crystal; space group; system; method; remark; result; experimental value
rhombohedral aluminum hafnium zirconium carbide (Al₄HfZrC₅); R3m; +1.5% biaxial strain in the (0001) plane, other dimensions held; PET-OMat-S (machine-learned potential); -; "strain energy 7.912 meV per atom; average in-plane normal stress (+ tensile, − compressive) 6.763 GPa"; -
rocksalt SnTe; Fm3̄m; -2% biaxial strain in the (001) plane; PBEsol; -; V/N 29.9 Å^3/atom; unstrained SnTe (Fm-3m): volume = 31.11 Å³/atom (diffraction)
B3N2P; Amm2; -; r2SCAN+D3(BJ); -; V/N 11.2 Å^3/atom; -
C14 Laves phase TiFe₂; P6₃/mmc; -; PBE; doubtful; net magnetization 0.81 μB/atom; -
tetragonal scandium iron iridium carbide (Sc₃Fe₄IrC₂); P4/mbm; -; PBE; -; "unit-cell edge length a 9.247 angstrom; unit-cell edge length c 2.901 angstrom"; -
tetragonal gadolinium silver manganese oxide (GdAgMnO₄); P4/nmm; -; PBE+U; -; maximum spin magnetic moment on a single atom 6.850 μ_B; -
tetragonal RuCoAl₂ intermetallic; P4/mmm; -0.8% biaxial strain in the (001) plane; r²SCAN; -; strain perpendicular to the (001) plane 0.619 %; -
3R-MoSe₂; R3m; +1.5% biaxial strain in the (0001) plane, other dimensions held; rev-vdW-DF2; without LO-TO splitting; highest-frequency Γ mode without LO–TO splitting 333 1/cm; MoSe2 (monolayer, P63/mmc): highest zone-centre phonon = 355.1 cm⁻¹ (monolayer, 4 K, near-resonant Raman)
rhombohedral nickel hafnium oxide (NiHfO₃); R3c; -; revPBE; -; calculated minimum direct band gap 1.475 eV; -
Li2Rh2NiSi2; Pbam; -; PBE; -; maximum spin magnetic moment on a single atom 0.000 μ_B; -
tetragonal Zn₃SiO₅; P4/nmm; +1% biaxial strain in the (001) plane; PBE; -; V/N 11.1 Å^3/atom; -
ordered MoS₀.₅Se₁.₅; -; two-dimensional structure; LAK; doubtful; EA 3.66 eV; -
tetragonal Bi₂O₂S; I4/mmm; -; PBEsol; -; "polycrystalline shear modulus in the Voigt-Reuss-Hill approximation 22.46 GPa; Young's modulus (Voigt–Reuss–Hill average) 62.37 GPa; C11 173.0 GPa; C12 82.27 GPa; C13 47.69 GPa"; -
tetragonal MoFeCuZn intermetallic; P4mm; -; PBEsol; -; ΔEf 0.14 eV atom⁻¹; -
monoclinic Zn₂GeSiN₄; Pc; +1% biaxial strain in the (100) plane; HSE06@PBE; -; calculated band gap Eg 3.81 eV; -
trigonal cesium titanium fluoride (Cs₂TiF₆); P3̄m1; -; PET-OMat-S+D3(BJ) (machine-learned potential); -; V/N 18.8 Å^3/atom; volume = 18.59 Å³/atom (295 K, diffraction)
monoclinic ordered In₀.₅Ga₀.₅; C2/m; -; PET-OMat-S (machine-learned potential); -; V/N 23.6 Å^3/atom; -
Be2TiGeO6; R3; -; mBJ; -; calculated band gap Eg 4.14 eV; -
cubic TaCu intermetallic; Pm3̄m; started as P4/mmm; r²SCAN; -; total energy with respect to the CuPt structure type -113.4 meV per atom; -
YNbO4; P-4m2; -; r2SCAN+D3(BJ)-ATM; -; ΔEf -3.25 eV atom⁻¹; -
monoclinic PdNi₅Al₆ intermetallic; C2/m; -0.75% biaxial strain in the (010) plane; PBEsol; -; "DOS near EF (about ±0.4 eV) 0.406 states/eV per atom; strain energy 0.620 meV per atom; average in-plane normal stress (+ tensile, − compressive) -1.059 GPa"; -
cubic ordered Mg₀.₅Cd₀.₅Ag; Fm3̄m; -; PBEsol; -; "DOS near EF (about ±0.2 eV) 0.261 states/eV per atom; mean Fermi velocity ⟨vF⟩ 13.79 10⁵ m/s"; -
TiPtPd2Si4; Pm; on the lattice of TiPtNi2Si4; r²SCAN; -; calculated band gap Eg 0.00 eV; -
cubic AlLaO3; Pm-3m; +3% uniaxial strain along [110]; GW (G0W0@PBE); -; calculated band gap Eg 4.42 eV; unstrained AlLaO3 (perovskite, R-3c): band gap = 5.6 eV
berlinite (AlPO₄); P3₁21; -; PET-OMat-S (machine-learned potential); -; V/N 13.7 Å^3/atom; volume = 12.89 Å³/atom (diffraction)
LiCoO2; P4/mmm; -; PBE; -; "mean Fermi velocity ⟨vF⟩ 2.955 10⁵ m/s; spin polarization near EF -52.10 %; maximum spin magnetic moment on a single atom 2.109 μ_B"; -
trigonal HfSSe; P3̄m1; at 4 GPa; PBE+D3(BJ); without LO-TO splitting; highest-frequency Γ mode without LO–TO splitting 337 1/cm; -
Na2PO8Br; P3; -; PBEsol; -; "crystallographic density Dx 1.462 g cm⁻³; average distance from each atom to its closest neighbor 1.691 angstrom; unit-cell edge length a 5.992 angstrom; unit-cell edge length c 10.41 angstrom"; -
orthorhombic NbRuIrCo intermetallic; Pmmm; -; PBEsol; -; "unit-cell edge length a 3.757 angstrom; length of lattice vector b 3.767 angstrom; unit-cell edge length c 3.827 angstrom; crystallographic density Dx 13.65 g cm⁻³; average distance from each atom to its closest neighbor 2.660 angstrom"; -
monoclinic InVP₂Cl₂; Pm; +0.5% biaxial strain in the (100) plane; rev-vdW-DF2; -; "unit-cell edge length a 4.469 angstrom; length of lattice vector b 3.423 angstrom; unit-cell edge length c 8.258 angstrom; crystallographic density Dx 3.928 g cm⁻³; average distance from each atom to its closest neighbor 2.443 angstrom; minimum distance from Cl to its nearest neighbors 2.345 angstrom"; -
monoclinic GaB₃PSb₂As; Pm; -; PET-OMat-S (machine-learned potential); -; "polycrystalline shear modulus in the Voigt-Reuss-Hill approximation 61.84 GPa; Young's modulus (Voigt–Reuss–Hill average) 151.5 GPa; VRH Poisson's ratio 0.225; HV (empirical estimate) 9.337 GPa; longitudinal acoustic velocity (polycrystalline average) 5.730 km/s; shear sound speed (polycrystalline) 3.412 km/s"; -
Cs2AuInCl6; Pmn21; at 4 GPa; PBE; -; "unit-cell edge length a 4.000 angstrom; length of lattice vector b 8.972 angstrom; unit-cell edge length c 15.10 angstrom; crystallographic density Dx 4.844 g cm⁻³; average distance from each atom to its closest neighbor 2.636 angstrom"; -